TaMo3N4 [P2/m] by r2SCAN meta-GGA -> V/N 10 Å³ per atom
orthorhombic PtAgCuAl [Pmmm], -0.5% uniaxial strain along [010] by EAM (force field) (remark: doubtful: it relaxed to a cell whose proportions differ from the given one's by over 8%) -> energy difference ΔE with respect to the unstrained lattice 0.109 meV atom⁻¹, stress along the uniaxial loading direction (positive for tension) -0.472 GPa
tetragonal KBiHf2O6 [P4/mmm] by MACE-MPA-0 (machine-learned potential) -> V/N 14 Å³ per atom
rhombohedral Cs6OCl4 [R-3c], -2% biaxial strain in the (0001) plane by DFT (PBE) -> V/N 40 Å³ per atom [experimental value: unstrained Cs6OCl4 (R-3c): volume = 38.18 Å³/atom (diffraction)]